Computed values

Ba4Pd3Zn in Pmm2 | r2SCAN | rigidity modulus 11.3 GPa | modulus of elasticity in tension 29.8 GPa | Poisson ratio (ν) 0.32 | ρ_calc 6.04 g/cm³ | hydrostatic bulk modulus 26.5 GPa | universal anisotropy 0.37
AuPt5Fe4 in P4/mmm, no. 123 | r2SCAN | rigidity modulus 66.5 GPa | modulus of elasticity in tension 180 GPa | Poisson ratio (ν) 0.36 | ρ_calc 16.1 g/cm³ | hydrostatic bulk modulus 210 GPa | universal anisotropy 0.68
yttrium francisite (YCu3O8Se2Cl) | r2SCAN | rigidity modulus 35.4 GPa | modulus of elasticity in tension 94.3 GPa | Poisson ratio (ν) 0.33 | ρ_calc 4.80 g/cm³ | hydrostatic bulk modulus 93.8 GPa | universal anisotropy 0.11
Hf8C3N2 in C2/m, no. 12 | r2SCAN | rigidity modulus 106 GPa | modulus of elasticity in tension 267 GPa | Poisson ratio (ν) 0.26 | ρ_calc 12.9 g/cm³ | hydrostatic bulk modulus 183 GPa | universal anisotropy 0.51
Al3NiHf2 in R-3m, no. 166 | r2SCAN | rigidity modulus 104 GPa | modulus of elasticity in tension 251 GPa | Poisson ratio (ν) 0.20 | ρ_calc 8.53 g/cm³ | hydrostatic bulk modulus 140 GPa | universal anisotropy 0.01
AlVHf2 in P4/mmm, no. 123 | r2SCAN | rigidity modulus 60.7 GPa | modulus of elasticity in tension 156 GPa | Poisson ratio (ν) 0.29 | ρ_calc 9.72 g/cm³ | hydrostatic bulk modulus 122 GPa | universal anisotropy 1.2
Cr5Se8 in C2/m | r2SCAN | rigidity modulus 34.0 GPa | modulus of elasticity in tension 85.2 GPa | Poisson ratio (ν) 0.25 | ρ_calc 5.56 g/cm³ | hydrostatic bulk modulus 56.3 GPa | universal anisotropy 0.28
GaTa4C2 in Cmcm, no. 63 | r2SCAN | rigidity modulus 113 GPa | modulus of elasticity in tension 294 GPa | Poisson ratio (ν) 0.30 | ρ_calc 14.2 g/cm³ | hydrostatic bulk modulus 250 GPa | universal anisotropy 0.90
InZr2Hf3 in Cmmm, no. 65 | r2SCAN | rigidity modulus 45.0 GPa | modulus of elasticity in tension 118 GPa | Poisson ratio (ν) 0.31 | ρ_calc 10.3 g/cm³ | hydrostatic bulk modulus 102 GPa | universal anisotropy 1.3
PtZnSr3O6 in R-3c, no. 167 | r2SCAN | rigidity modulus 60.0 GPa | modulus of elasticity in tension 154 GPa | Poisson ratio (ν) 0.29 | ρ_calc 6.87 g/cm³ | hydrostatic bulk modulus 121 GPa | universal anisotropy 0.18
Cu4InGa in F-43m | r2SCAN | rigidity modulus 50.0 GPa | modulus of elasticity in tension 132 GPa | Poisson ratio (ν) 0.32 | ρ_calc 8.78 g/cm³ | hydrostatic bulk modulus 122 GPa | universal anisotropy 0.14
Mn2As3 in C2/m, no. 12 | r2SCAN | rigidity modulus 37.5 GPa | modulus of elasticity in tension 93.9 GPa | Poisson ratio (ν) 0.25 | ρ_calc 6.03 g/cm³ | hydrostatic bulk modulus 61.8 GPa | universal anisotropy 0.52
Ac2O2Se in P-3m1, no. 164 | r2SCAN | rigidity modulus 45.8 GPa | modulus of elasticity in tension 117 GPa | Poisson ratio (ν) 0.28 | ρ_calc 8.10 g/cm³ | hydrostatic bulk modulus 88.5 GPa | universal anisotropy 0.22
Ta2CTeS in P3m1, no. 156 | r²SCAN+rVV10 | rigidity modulus 52.0 GPa | modulus of elasticity in tension 127 GPa | Poisson ratio (ν) 0.22 | ρ_calc 10.1 g/cm³ | hydrostatic bulk modulus 62.2 GPa | universal anisotropy 3.5
KAlPo2 in I4/mcm | r²SCAN+rVV10 | rigidity modulus 14.1 GPa | modulus of elasticity in tension 34.7 GPa | Poisson ratio (ν) 0.23 | ρ_calc 5.90 g/cm³ | hydrostatic bulk modulus 21.2 GPa | universal anisotropy 0.39
Ta3NbMo2 in P4/mmm | r2SCAN | rigidity modulus 56.9 GPa | modulus of elasticity in tension 157 GPa | Poisson ratio (ν) 0.38 | ρ_calc 13.4 g/cm³ | hydrostatic bulk modulus 217 GPa | universal anisotropy 0.44
PtTi3C in Imma, no. 74 | r2SCAN | rigidity modulus 101 GPa | modulus of elasticity in tension 258 GPa | Poisson ratio (ν) 0.28 | ρ_calc 8.21 g/cm³ | hydrostatic bulk modulus 193 GPa | universal anisotropy 0.16
Ca2NI in P6_3/mmc, no. 194 | r2SCAN | rigidity modulus 36.0 GPa | modulus of elasticity in tension 88.8 GPa | Poisson ratio (ν) 0.23 | ρ_calc 4.03 g/cm³ | hydrostatic bulk modulus 55.0 GPa | universal anisotropy 0.18
B6O in R-3m | r2SCAN | rigidity modulus 220 GPa | modulus of elasticity in tension 504 GPa | Poisson ratio (ν) 0.15 | ρ_calc 2.62 g/cm³ | hydrostatic bulk modulus 234 GPa | universal anisotropy 0.20; vs observed: shear modulus 204 GPa (isotropic average), Young's modulus 484 GPa (polycrystal, 99% dense, pulse-echo ultrasound), density 2.601 g/cm³, bulk modulus 180 GPa
CuRhMgSr in R3m, no. 160 | r2SCAN | rigidity modulus 24.5 GPa | modulus of elasticity in tension 63.3 GPa | Poisson ratio (ν) 0.29 | ρ_calc 5.11 g/cm³ | hydrostatic bulk modulus 48.7 GPa | universal anisotropy 0.99
HfCoAl in P-62m | r2SCAN | rigidity modulus 78.2 GPa | modulus of elasticity in tension 200 GPa | Poisson ratio (ν) 0.28 | ρ_calc 9.55 g/cm³ | hydrostatic bulk modulus 149 GPa | universal anisotropy 0.80
Ga3V2Ti in Cmmm, no. 65 | r2SCAN | rigidity modulus 78.0 GPa | modulus of elasticity in tension 193 GPa | Poisson ratio (ν) 0.24 | ρ_calc 6.77 g/cm³ | hydrostatic bulk modulus 121 GPa | universal anisotropy 0.94
CaRbBr2Cl in P4/mbm, no. 127 | r²SCAN+rVV10 | rigidity modulus 11.7 GPa | modulus of elasticity in tension 30.5 GPa | Poisson ratio (ν) 0.30 | ρ_calc 3.20 g/cm³ | hydrostatic bulk modulus 24.8 GPa | universal anisotropy 0.82
CaHfRh4Si4 in P4/mmm | r2SCAN | rigidity modulus 91.5 GPa | modulus of elasticity in tension 232 GPa | Poisson ratio (ν) 0.27 | ρ_calc 7.83 g/cm³ | hydrostatic bulk modulus 166 GPa | universal anisotropy 0.22